First-principles data

MoRuHg [I4mm] by HSE12s => cell volume per atom 16.5 Å3/atom
H8N2IBr [P4mm] by r²SCAN+rVV10 => cell volume per atom 12.1 Å3/atom
ScCd3AlO6 [R3m], at a pressure of 16 GPa by r2SCAN meta-GGA => cell volume per atom 12.1 Å3/atom
K2Bi2O2SSe [P4mm] by rVV10 => cell volume per atom 22.1 Å3/atom
MgZrCo [Cmcm], at a pressure of 3 GPa by HSE06 hybrid DFT => cell volume per atom 17.6 Å3/atom
ordered Ta0.5Nb1.5PN [Cm] by PET-OMAD-S (machine-learned potential) => cell volume per atom 13.3 Å3/atom
CaPtSiGe2 [I4mm], +1.2% biaxial strain in the (110) plane by DFT (PBEsol) => cell volume per atom 19.0 Å3/atom
Sc8Li3Mg [Cm] by r²SCAN+D3(BJ) => cell volume per atom 22.4 Å3/atom
MoRu2Ni [P4/mmm] by r²SCAN+rVV10 => cell volume per atom 13.1 Å3/atom
AgCuZnSiTe4 [I-4] by r2SCAN meta-GGA => cell volume per atom 28.2 Å3/atom
Au3Ag2 [C2/m], +1.2% biaxial strain parallel to (001) by HSE06 hybrid DFT => cell volume per atom 17.7 Å3/atom
AgIr2CuAl4 [P4mm] by PET-OMat-S (machine-learned potential) => cell volume per atom 14.4 Å3/atom
B11 TiAg [P4/nmm], ε_[110] = +2.4%, uniaxial by HISS => cell volume per atom 17.3 Å3/atom [expt.: unstrained TiAg (P4/mmm): volume = 17.17 Å³/atom (diffraction)]
Fe2Zn2Ge [P-3m1] by DFT (PBEsol) => cell volume per atom 14.0 Å3/atom
TaW3Mo4 [Pmmm], -0.75% biaxial strain parallel to (100) by HSE06 hybrid DFT => cell volume per atom 15.7 Å3/atom
AlSnSe3 [P-31m] by DFT-LDA => cell volume per atom 24.5 Å3/atom
SiBr2Cl [C2/m] by r²SCAN+D3(BJ) => cell volume per atom 32.2 Å3/atom
ScZn2SbO6 [R3], ε_[0001] = +2.4%, uniaxial by DFT-LDA => cell volume per atom 11.0 Å3/atom
Cd2HgTe3 [Cmc21] by PET-OMAD-S (machine-learned potential) => cell volume per atom 34.4 Å3/atom
YScO3 [R3c] by LAK => cell volume per atom 13.2 Å3/atom
ordered Cs0.5Na0.5InBr2 [P2/m] by HSE06 hybrid DFT => cell volume per atom 38.7 Å3/atom
chalcopyrite CuGaTe2 by DFT (PBEsol) => cell volume per atom 26.8 Å3/atom
Ca2Zn3SSe4 [R3m] by OFR2 => cell volume per atom 25.7 Å3/atom
LaAgNiZn [R3m] by WC => cell volume per atom 19.7 Å3/atom